- Ti5W4Al (P4/mmm): HSE12 D(E) averaged from about 0.2 eV below to about 0.2 eV above EF 0.818 states/eV per atom
- Zr2STe3 (Pm), on the lattice of Ti2STe3: optPBE-vdW D(E) averaged from about 0.2 eV below to about 0.2 eV above EF 0.326 states/eV per atom
- HfIr5Al4 (P4/mmm): TPSS D(E) averaged from about 0.2 eV below to about 0.2 eV above EF 0.227 states/eV per atom
- MnNiSi (P63/mmc), at 3 GPa: HSE06 D(E) averaged from about 0.2 eV below to about 0.2 eV above EF 0.251 states/eV per atom, spin polarization near EF -21.92 %, largest local magnetic moment (spin contribution) 4.006 μB
- Mn3N2 (I4/mmm): PBEsol+SOC D(E) averaged from about 0.2 eV below to about 0.2 eV above EF 0.709 states/eV per atom, largest local magnetic moment (spin contribution) 2.717 μB, magnitude of the largest atomic orbital magnetic moment 0.015 μB [measured: ordered moment = 3.4 μB (for Mn, 11 K, neutron powder diffraction)]
- TiCo (Pm-3m), -2% biaxial strain in the (110) plane: BEEF-vdW D(E) averaged from about 0.2 eV below to about 0.2 eV above EF 0.984 states/eV per atom, mean Fermi velocity ⟨vF⟩ 3.306 10⁵ m/s, spin polarization near EF 37.87 %, largest local magnetic moment (spin contribution) 0.931 μB, total energy per atom referenced to zero strain 9.388 meV atom⁻¹, average in-plane stress (tensile positive) -5.402 GPa
- PtTaNbTe6 (Cm): vdW-DF-C09 D(E) averaged from about 0.2 eV below to about 0.2 eV above EF 0.259 states/eV per atom
- K2TaAlO6 (Fm-3m), -3% uniaxial strain along [001]: LDA D(E) averaged from about 0.2 eV below to about 0.2 eV above EF 0.595 states/eV per atom
- Cu2Zn2SSe3 (Cmmm): r²SCAN D(E) averaged from about 0.2 eV below to about 0.2 eV above EF 0.341 states/eV per atom
- HfTiV2Si4 (Pmmm): rMS-RPBEl D(E) averaged from about 0.2 eV below to about 0.2 eV above EF 0.627 states/eV per atom
- Li2RhO3 (Immm): r²SCAN D(E) averaged from about 0.2 eV below to about 0.2 eV above EF 0.490 states/eV per atom
- MnRh2Ga (I4/mmm): PBEsol+SOC D(E) averaged from about 0.2 eV below to about 0.2 eV above EF 0.652 states/eV per atom, largest local magnetic moment (spin contribution) 3.424 μB, magnitude of the largest atomic orbital magnetic moment 0.033 μB
- CaPtGe2 (R-3m): r2SCAN+rVV10 D(E) averaged from about 0.2 eV below to about 0.2 eV above EF 0.288 states/eV per atom, mean Fermi velocity ⟨vF⟩ 7.983 10⁵ m/s
- Hf2AuAl (I4/mmm): PBEsol D(E) averaged from about 0.2 eV below to about 0.2 eV above EF 0.877 states/eV per atom, mean Fermi velocity ⟨vF⟩ 4.258 10⁵ m/s
- Pt5SnSb (P4/mmm), at 6 GPa: OFR2 D(E) averaged from about 0.2 eV below to about 0.2 eV above EF 0.409 states/eV per atom
- Cd2LaPt (Cmcm): optB88-vdW D(E) averaged from about 0.2 eV below to about 0.2 eV above EF 0.441 states/eV per atom
- ReFeAl (I4mm): WC D(E) averaged from about 0.2 eV below to about 0.2 eV above EF 0.885 states/eV per atom, mean Fermi velocity ⟨vF⟩ 1.747 10⁵ m/s
- CoSbTe (Pmn21): PBEsol D(E) averaged from about 0.2 eV below to about 0.2 eV above EF 0.365 states/eV per atom
- MoN (Pnma), -2.4% uniaxial strain along [001]: PBEsol D(E) averaged from about 0.2 eV below to about 0.2 eV above EF 0.420 states/eV per atom, total energy per atom referenced to zero strain 8.151 meV atom⁻¹, uniaxial tensile stress (negative in compression) -11.19 GPa
- Ca2SnN2 (C2/m), on the lattice of Ca2FeN2: PBEsol (remark: doubtful: the average over energy may be far from the value at the Fermi level itself, and can even change the other way) D(E) averaged from about 0.2 eV below to about 0.2 eV above EF 0.136 states/eV per atom
- Ti2MoSe2Te4 (P3m1), on the lattice of W2MoSe2Te4: HSE06 D(E) averaged from about 0.2 eV below to about 0.2 eV above EF 0.263 states/eV per atom
- TiPt2Al5 (I4/mmm), -1.2% uniaxial strain along [100]: HSE06 D(E) averaged from about 0.2 eV below to about 0.2 eV above EF 0.265 states/eV per atom, total energy per atom referenced to zero strain 1.210 meV atom⁻¹, uniaxial tensile stress (negative in compression) -2.126 GPa
- PtAg6 (I4/mmm), on the lattice of NiAg6: HISS D(E) averaged from about 0.2 eV below to about 0.2 eV above EF 0.221 states/eV per atom
- Sr4Cd3Ga (Pmm2): r²SCAN D(E) averaged from about 0.2 eV below to about 0.2 eV above EF 0.832 states/eV per atom, polycrystalline shear modulus in the Voigt-Reuss-Hill approximation 11.43 GPa, polycrystalline Young's modulus (Hill) 29.99 GPa, Voigt-Reuss-Hill Poisson ratio ν_VRH 0.312, longitudinal wave velocity of the polycrystalline aggregate 3.016 km/s, isotropic aggregate VS 1.576 km/s